DFT results

crystal & symmetry & case & method & remark & result & measured \\
\hline
CoNiV$_{4}$Se$_{8}$ & P-1, no. 2 & external pressure of 15 GPa & r²SCAN & - & atomic volume 15.1 Å^3/atom & - \\
Pb$_{4}$Zr$_{3}$O$_{10}$ & I4/mmm, no. 139 & - & TASK & - & hole effective mass (harmonic mean over directions) 0.722 m_e; median optical transition energy 7.328 eV & - \\
SnCdSSe & P2/m, no. 10 & - & HLE17 & - & median optical transition energy 3.573 eV & - \\
omega-phase titanium & - & strained +1.2% in shear between [11-20] and [1-100] & MEAM (force field) & - & ΔE vs. the undeformed cell 0.314 meV atom⁻¹; shearing stress 0.472 GPa & - \\
In$_{3}$Ga$_{4}$AlN$_{8}$ & Pm, no. 6 & - & PET-OMAD-S (machine-learned potential) & - & minimum optical phonon frequency ω$_{min}$ at the Γ point (imaginary modes negative) 69.32 1/cm & - \\
GaCl3 & P21/c & at 8 GPa & HSE06+D3(BJ) & - & calculated VBM–CBM gap 4.57 eV & - \\
Rb$_{3}$SbF$_{6}$ & R3, no. 146 & - & GGA-PBEsol & - & E$_{form}$ -2.64 eV/atom & - \\
PbHg$_{2}$S$_{3}$ & P3m1, no. 156 & - & GLLB-SC & - & electron effective mass 0.19 m_e & - \\
TeAsI & P2$_{1}$/m, no. 11 & - & CAM-B3LYP & - & calculated E$_{g}$ (direct) 3.462 eV & - \\
Ga$_{6}$Al$_{2}$As$_{5}$Sb$_{3}$ & R3m, no. 160 & - & r²SCAN & - & atomic volume 25.2 Å^3/atom & - \\
L12 titanium trialuminide & - & -1.5% (001) biaxial strain & r²SCAN & - & DOS within ~0.2 eV of E$_{F}$ 0.543 states/eV per atom; average v$_{F}$ 5.405 10⁵ m/s; ΔE vs. the undeformed cell 5.677 meV atom⁻¹; average in-plane normal stress (+ tensile, − compressive) -3.882 GPa & - \\
Mg2GeS4 & P-3m1 & - & GGA-PBEsol & - & single-crystal elastic constant C13 31.36 GPa; single-crystal elastic constant C33 140.9 GPa; single-crystal elastic constant C44 26.57 GPa; ν (Hill average) 0.292; polycrystalline longitudinal sound velocity 5.546 km s⁻¹; aggregate shear-wave velocity V$_{S}$ 3.006 km s⁻¹ & - \\
LiAgAuTaTe$_{4}$ & P222, no. 16 & - & DD-PBE0 & - & calculated VBM–CBM gap 1.63 eV & - \\
Al$_{2}$ClBr$_{5}$ & Pm, no. 6 & - & r2SCAN+D3(BJ) & - & electron effective mass 0.45 m_e & - \\
CaAgS$_{2}$ & P4/mmm, no. 123 & - & r2SCAN-L & - & E$_{form}$ -1.17 eV/atom & - \\
Cu$_{2}$SnSiH$_{12}$ & P-1, no. 2 & - & r²SCAN & - & DOS within ~0.4 eV of E$_{F}$ 0.122 states/eV per atom & - \\
Mg2Ge2As3P & C2 & - & r²SCAN & - & hole effective mass (harmonic mean over directions) 0.227 m_e & - \\
SrCrF$_{6}$ & R-3m, no. 166 & - & PBEsol+DMFT & - & largest long-lived d-shell local moment in the paramagnetic state 1.957 μ_B; largest instantaneous d-shell magnetic moment 2.197 μ_B & - \\
triple perovskite barium nickel niobate & - & -2.25% uniaxial strain parallel to [11-20] & r²SCAN & - & mean strain normal to the load axis 0.596 % & - \\
3R-calcium disilicide & - & - & LDA & - & atomic volume 21.3 Å^3/atom & CaSi2 (P-3m1): volume 22.25 Å³/atom (diffraction) \\
Ti$_{4}$CrS$_{4}$ & I4/m, no. 87 & - & optPBE-vdW & - & DOS within ~0.2 eV of E$_{F}$ 0.518 states/eV per atom & - \\
Cu$_{2}$MgSiSSe$_{3}$ & Cm, no. 8 & - & LDA & - & electron effective mass 0.14 m_e & - \\
LaCoBi$_{2}$ & P4/nmm, no. 129 & - & GGA-PBEsol & - & magnetization M 0.24 μB per atom & - \\
CaMnSb2 & P4/nmm & +1.5% biaxial strain in the (001) plane & PBEsol+DMFT & - & calculated VBM–CBM gap 0.00 eV & - \\
CrAl4 & I4/m & spins alternating (001) planes & HSE & - & magnetization M 0.00 μB per atom & - \\
MgIn2S4 & R-3m & - & GGA-PBEsol & - & calculated E$_{g}$ (direct) 0.964 eV & - \\
MgHg$_{6}$Te$_{7}$ & R3m, no. 160 & - & BEEF-vdW & doubtful: it includes the strain energy of another functional's geometry & E$_{form}$ -0.14 eV/atom & - \\
Hf$_{2}$ZrVN$_{4}$ & Pmmm, no. 47 & - & MS1 & - & atomic volume 11.2 Å^3/atom & - \\
C4H12Si & Pnma & at 2 GPa & HSE06+D3 & - & d$_{max}$ from C to its first coordination shell 1.090 Å; ΔV/V -14.99 % & - \\
CsPdO$_{6}$I & P312, no. 149 & - & r²SCAN & - & calculated VBM–CBM gap 1.96 eV & - \\
Sn$_{2}$CrTe$_{2}$F$_{2}$ & P-4m2, no. 115 & (001)-plane biaxial strain: +4.5%, cell clamped out of plane & r²SCAN & not the ground state & DOS within ~0.4 eV of E$_{F}$ 0.498 states/eV per atom; maximum local spin moment 3.886 μ_B; ΔE vs. the undeformed cell 30.58 meV atom⁻¹; average in-plane normal stress (+ tensile, − compressive) 4.194 GPa & - \\
calcium pentafluoroaluminate & Immm, no. 71 & - & r²SCAN & - & density 2.876 g/cm³; ⟨d$_{NN}$⟩ 1.854 Å; a-axis lattice constant 3.682 Å; b-axis length 6.408 Å; c 7.932 Å; average distance from the Al site to its 6 nearest neighbors 1.808 Å & - \\